Calculated properties

Within HSE06+D3, triclinic NO2 (space group P-1) is found to have a largest O–ligand distance in the first coordination shell of 1.189 angstrom.

Within LDA, TaRhCoPt (space group Pmmm) is found to have a D(E) averaged from about 0.2 eV below to about 0.2 eV above E_F of 0.735 states/eV per atom, an average v_F of 2.907 10⁵ m/s, a spin polarisation of the electronic states near the Fermi level of -1.32 % and a largest local spin magnetic moment μ_spin of 0.224 μ_B.

Within HSE06, In4PSb3 (space group R3m) (-0.75% uniaxial strain along [0001]) is found to have a calculated band gap E_g of 0.00 eV.

Within PBEsol, orthorhombic Na2SiSe3 (space group Cmc2_1) (ε_biax = +1% in the (001) plane, all other strains zero) is found to have a directionally averaged hole effective mass (harmonic mean) of 1.000 m₀, an E(ε) − E(0) of 0.801 meV atom⁻¹ and an average in-plane stress (tensile positive) of 0.604 GPa.

Within HSE06+D3, rhombohedral GaS (space group R-3m) (-1.2% strain applied along the [11-20] axis) is found to have an average volume per atom of 21.8 Å³/atom. Measurements on unstrained GaS (P63/mmc) find a volume of 21.57 Å³/atom (diffraction).

Within rMGGAC, tetragonal HfZr4Zn (space group P4/mmm) is found to have a calculated band gap E_g of 0.00 eV.

monoclinic Mg2AgAu3Cu10 (space group Cm) was studied in r2SCAN, where its D(E) averaged from about 0.4 eV below to about 0.4 eV above E_F equals 0.309 states/eV per atom.

Within r²SCAN+D3(BJ), monoclinic HfZr2STe5 (space group Cm) (+0.5% equibiaxial strain in (001)) is found to have a D(E) averaged from about 0.2 eV below to about 0.2 eV above E_F of 0.170 states/eV per atom, an E(ε) − E(0) of 0.180 meV atom⁻¹ and an average in-plane stress (tensile positive) of 0.257 GPa.

Within r2SCAN, Hf6SnBi2 (space group P-62m) (+3% uniaxial strain along [0001]) is found to have an average volume per atom of 23.1 Å³/atom.

MoCo2 (space group I41/amd) was studied in PET-OMat-S (machine-learned potential), where its average volume per atom equals 12.0 Å³/atom.

triclinic Pb5SiO8 (space group P-1) was studied in rev-vdW-DF2 (remark: doubtful), where its directionally averaged hole effective mass (harmonic mean) equals 1.144 m₀.

InGa4P2N2Sb (space group Cm) (at 2.5 GPa) was studied in BLYP, where its D(E) averaged from about 0.2 eV below to about 0.2 eV above E_F equals 0.112 states/eV per atom.

monoclinic Co2PdNi3 (space group P2/m) was studied in PBEsol, where its D(E) averaged from about 0.2 eV below to about 0.2 eV above E_F equals 1.145 states/eV per atom, its spin polarisation of the electronic states near the Fermi level equals -71.81 % and its largest local spin magnetic moment μ_spin equals 1.766 μ_B.

trigonal ordered Hg0.375Cd0.625S0.875Se0.125 (space group P3m1) was studied in PET-MAD-S 1.6 (machine-learned potential), where its average volume per atom equals 26.1 Å³/atom.

triclinic YBrClI (space group P-1) was studied in HSE06+D3(BJ), where its calculated band gap E_g equals 3.59 eV.

Within LDA, NaCuBi2O2S2 (space group P-4m2) is found to have a formation energy from the elements of -0.96 eV per atom.

tetragonal MgCuP (space group P4/nmm) was studied in MS2, where its average volume per atom equals 14.7 Å³/atom.

tetragonal CrPt2In (space group P4/mmm) was studied in PBEsol+DMFT, where its largest paramagnetic-state d-shell local moment at long times equals 4.240 μ_B and its largest instantaneous d-electron local moment equals 4.340 μ_B.

orthorhombic Ni2Zn (space group Immm) was studied in r2SCAN, where its average volume per atom equals 11.2 Å³/atom.

Within r2SCAN, orthorhombic YRuIr (space group Imma) (-3.6% equibiaxial strain in (001)) is found to have an E(ε) − E(0) of 32.50 meV atom⁻¹ and an average in-plane stress (tensile positive) of -8.458 GPa.

Within PBEsol, MnFeCo2Ni4 (space group Pmm2) (-4.5% biaxial strain in the (001) plane) is found to have a D(E) averaged from about 0.2 eV below to about 0.2 eV above E_F of 1.087 states/eV per atom, a spin polarisation of the electronic states near the Fermi level of -3.59 %, a largest local spin magnetic moment μ_spin of 2.878 μ_B, an E(ε) − E(0) of 42.93 meV atom⁻¹ and an average in-plane stress (tensile positive) of -15.80 GPa.

tetragonal Ti2Mn2Rh2AlGe (space group P-4m2) was studied in PBEsol+DMFT, where its largest paramagnetic-state d-shell local moment at long times equals 0.735 μ_B, its largest instantaneous d-electron local moment equals 1.960 μ_B and its m*/m_band equals 1.561.

Within MACE-MPA-0 (machine-learned potential), monoclinic Ni3Cu2Co2 (space group C2/m) is found to have an average volume per atom of 11.2 Å³/atom.

monoclinic PbCd2SSe2 (space group Cm) was studied in LDA, where its average volume per atom equals 28.8 Å³/atom.

Within HSE06, cubic MgY2Ag (space group Fm-3m) (remark: doubtful: it includes the strain energy of another functional's geometry) is found to have an energy relative to the P4/mmm phase of 47.23 meV atom⁻¹.

tetragonal KCd2InS4 (space group I-42m) was studied in PBEsol, where its average volume per atom equals 26.8 Å³/atom.

Sn3GeSi2 (space group I-4m2) was studied in SCAN, where its average volume per atom equals 27.7 Å³/atom.

monoclinic Ag2CO3 (+1% strain applied along the [001] axis) was studied in HSE06, where its largest Ag–ligand distance in the first coordination shell equals 2.464 angstrom.

Within PBEsol, Ni2Au3CuSn6 (space group P-31m) (P-31m order with 33% unlike pairs) is found to have a D(E) averaged from about 0.4 eV below to about 0.4 eV above E_F of 0.387 states/eV per atom and a configurational energy relative to the ordered P-31m structure containing 67% unlike pairs of 0.241 meV atom⁻¹.

Within PBEsol, Au2CuSn4 (space group R-3m) is found to have a calculated band gap E_g of 0.00 eV.

LaTaN2O (space group Fmmm) was studied in HSE06, where its lattice constant a equals 7.887 angstrom, its lattice parameter b equals 8.002 angstrom, its c-axis length equals 8.243 angstrom, its mass per unit volume equals 9.292 g/cm^3, its ⟨d_NN⟩ equals 2.140 angstrom and its shortest Ta nearest-neighbour distance equals 2.032 angstrom.

Ga2CrTeO8 (space group Cmmm) (+2.4% biaxial strain in the (001) plane) was studied in HSE06, where its calculated band gap E_g equals 2.00 eV.